Computed values

Formula & Space group & System & measured & Method & Result \\
\hline
ScMnGe & P4/nmm & - & - & r²SCAN & net moment 1.25 μB/atom \\
C6H8N8O8 & C2/m & - & volume 9.69 Å³/atom (294 K, diffraction) & rVV10 & volume 9.5 Å³/atom \\
Y$_3$MnAl$_3$Si$_2$ (yttrium manganese aluminum silicide) & P$\bar{6}$2m, hexagonal & - & - & PBEsol+SOC & density of states within about 0.2 eV of the Fermi level 0.585 states/eV per atom; largest spin moment on one atom 2.263 μB; largest orbital moment on one atom, in size 0.040 μB \\
Y$_8$AsP$_3$Sb$_4$ & I4/mmm, tetragonal & - & - & HSE & calculated band gap 0.00 eV \\
MnGe (manganese germanide) & P2$_1$3, cubic & -1% biaxial strain in the (111) plane & unstrained MnGe (B20, P213): saturation moment per atom 0.95 μB (in a saturating field, 5 K, approximate; field-induced technical saturation above about 13 T, helimagnet, magnetization curves) & r²SCAN & net moment 1.23 μB/atom \\
CoTi3Cu4 & P4mm & +3.6% shear strain between [110] and [001] & - & rSCAN & density of states within about 0.2 eV of the Fermi level 0.965 states/eV per atom \\
Mo2Re2S5TeSe2 & Pm & +1.5% uniaxial strain along [100] & - & r²SCAN & density of states within about 0.4 eV of the Fermi level 0.412 states/eV per atom \\
C$_4$H$_9$N$_7$ & P2$_1$/m, monoclinic & at 4 GPa & C4H9N7 (P21/m) at ambient pressure: volume 9.42 Å³/atom (273 K, diffraction) & rVV10 & volume 7.6 Å³/atom \\
Pb6CdSnSe8 & P2/m & - & - & BEEF-vdW & volume 29.8 Å³/atom \\
CrSCl & P3m1, trigonal & - & - & HSE & largest spin moment on one atom 2.851 μB \\
Sc2Te & P-3m1 & on the lattice of Sc2Se & - & rev-vdW-DF2 & density of states within about 0.2 eV of the Fermi level 1.022 states/eV per atom \\
MnFeGe$_2$ (manganese iron germanide) & P4/mmm, tetragonal & on the lattice of MnFeSi2 & - & PBEsol+SOC & density of states within about 0.2 eV of the Fermi level 0.780 states/eV per atom; largest spin moment on one atom 0.391 μB; largest orbital moment on one atom, in size 0.008 μB \\
ScLiO$_2$ (scandium lithium oxide) & P6$_3$/mmc, hexagonal & - & - & AM05 & lowest optical phonon at the zone centre (negative if imaginary) -134.5 cm⁻¹ \\
Ge$_4$SeS$_3$ & P1, triclinic & - & - & r2SCAN+rVV10 & energy relative to the Cm order -0.624 meV/atom \\
Mn-Pd compound MnPd$_2$ & Pnma, orthorhombic & - & - & DFT-LDA & net moment 0.00 μB/atom \\
Cd$_3$HgS$_4$ (cadmium mercury sulfide) & Amm2, orthorhombic & +1.5% biaxial strain in the (010) plane, other dimensions held & - & HSE & calculated band gap 1.67 eV \\
Au3AsSe3 & R3c & - & - & HSE06@PBE & calculated band gap 1.65 eV \\
PbHgS$_2$ (lead mercury sulfide) & C2/m, monoclinic & - & - & r²SCAN & density 8.230 g/cm³; mean distance to the nearest neighbour 2.796 Å; lattice constant a 13.44 Å; lattice constant b 4.046 Å; lattice constant c 7.072 Å; β of the conventional cell 97.83 ° \\
LaZn2GeC & Cmcm & -0.8% biaxial strain in the (001) plane & - & r²SCAN & reflectance at 589 nm 43.69 %; refractive index at 589 nm 2.999; extinction coefficient at 589 nm 2.305; refractive index at 193 nm 1.312; extinction coefficient at 193 nm 2.063 \\
Ti-Au-Ag compound Ti$_2$AuAg & I4/mmm, tetragonal & - & - & MACE-MPA-0 (machine-learned potential) & shear modulus (Hill average) 37.56 GPa; Young's modulus (Hill average) 102.4 GPa; energy relative to the Pmma structure 103.6 meV/atom; Poisson's ratio (Hill average) 0.363; longitudinal speed of sound in a polycrystal 4.235 km/s; transverse speed of sound in a polycrystal 1.963 km/s \\
ZrTi2Pt3Si3 & P3m1 & +2% biaxial strain in the (0001) plane & - & GGA-PBEsol & volume 17.7 Å³/atom \\
In$_2$GaSbN$_4$ & Amm2, orthorhombic & - & - & r²SCAN & volume 14.7 Å³/atom \\
C2H8MgN2O4S2 & P21/c & at 8 GPa & - & HSE06+D3 & calculated smallest direct gap 4.997 eV \\
Sc2TiZnN & P4/mmm & -3% uniaxial strain along [001] & - & MS-B86bl & density of states within about 0.2 eV of the Fermi level 0.546 states/eV per atom; energy relative to the unstrained cell 12.94 meV/atom; uniaxial stress, positive in tension -8.665 GPa \\
Sc$_3$RhNi$_2$Ge$_3$ (scandium rhodium nickel germanide) & Amm2, orthorhombic & +6.75% shear strain between [001] and [010] & - & MS-PBEl & density of states within about 0.2 eV of the Fermi level 0.477 states/eV per atom \\
InSe (indium selenide) & I4/mmm, tetragonal & +1% biaxial strain in the (001) plane, other dimensions held & - & GGA-PBEsol & density of states within about 0.2 eV of the Fermi level 0.154 states/eV per atom; mean Fermi velocity 4.887 10⁵ m/s; energy relative to the unstrained cell 1.950 meV/atom; mean in-plane stress, positive in tension 1.304 GPa \\
Cd$_2$MgSe$_3$ (cadmium magnesium selenide) & Immm, orthorhombic & - & - & PET-OMat-S (machine-learned potential) & energy of formation -0.72 eV/atom \\
C2N2O & Cmce & - & - & PBEsol0 & onset of strong absorption (10 per μm) 8.555 eV; reflectance at 589 nm 4.175 %; refractive index at 589 nm 1.514; extinction coefficient at 589 nm 0.000; refractive index at 193 nm 1.683; extinction coefficient at 193 nm 0.000 \\
Ti-V-Mo compound TiV$_2$Mo & Immm, orthorhombic & on the lattice of TiV2Cr & - & HSE & density of states within about 0.2 eV of the Fermi level 0.924 states/eV per atom; mean Fermi velocity 4.005 10⁵ m/s \\
Ga$_2$TeS & P4/mmm, tetragonal & at 1 GPa & - & r²SCAN & density of states within about 0.2 eV of the Fermi level 0.322 states/eV per atom; mean Fermi velocity 9.368 10⁵ m/s \\
NiSi (nickel silicide) & Pmmn, orthorhombic & +2.4% shear strain between [100] and [001] & unstrained NiSi (Pnma): band gap 0 eV (a metal, no gap) & GGA-PBEsol & calculated band gap 0.00 eV \\
Ba2Au2Zn & C2/m & -1.6% biaxial strain in the (001) plane & - & PET-OMAD-S (machine-learned potential) & energy relative to the unstrained cell 2.596 meV/atom; mean in-plane stress, positive in tension -0.893 GPa \\